InSi2VO8 (space group #119), neutral vanadium-on-Si antisite (site 1 of 2), simulation box of 36 atoms by LDA+U → net spin moment of the cell 1 μB, largest spin moment on one atom 1.013 μB
NiSi2 (nickel disilicide) (space group #225), (111) surface plane, thickness t = 15.6 Å by LDA → work function 4.76 eV [experiment: NiSi2 (Fm-3m): work function 5.03 eV]
BiNa(101) (space group #123), thickness t = 11.3 Å by PBE → calculated band gap 0.00 eV [experiment: bulk BiNa (P4/mmm): band gap 0 eV (a metal, no gap)]
LaAlO3 (lanthanum aluminate) (space group #140), (100) surface plane, thickness t = 10.8 Å by MACE-MPA-0 (machine-learned potential) → surface energy 1.13 J/m²
zinc-blende InSb (space group F-43m), (110) surface, 9.4 Å film by PBE → ionization potential 4.56 eV [experiment: ionisation energy 4.77 eV (single crystal, (110) face, photoelectric threshold)]
Zr2As3Se (space group #99), neutral vacant Zr site (next to 8 As and 1 Se), 24-atom simulation cell, with respect to the elemental phases by SevenNet-l3i5 (machine-learned potential) → formation energy 3.51 eV
ordered PbSnSe0.5S1.5 (space group #42) by PET-OMAD-S (machine-learned potential) → volume 25.5 Å³ per atom
zinc-blende GaP (space group F-43m), neutral Ga vacancy, 32-atom cell, Ga-rich by AM05 (remark: doubtful: it includes the strain energy of another functional's geometry) → formation energy 4.46 eV
GaZnPS(11-20) (space group #160), thickness t = 7.6 Å by PBEsol → ionization potential 5.71 eV
GaAlNAs (space group P3m1), (11-20) surface, 3.6 Å film by LDA+SOC → electron affinity 3.50 eV
ZnNiS4 (space group #14) by LDA → volume 15.2 Å³ per atom
AlGaAu (space group #99) by PBEsol → elastic constant C13 79.24 GPa, elastic constant C33 193.7 GPa, elastic constant C44 24.54 GPa, Poisson's ratio (Hill average) 0.368, longitudinal speed of sound in a polycrystal 3.812 km/s, transverse speed of sound in a polycrystal 1.743 km/s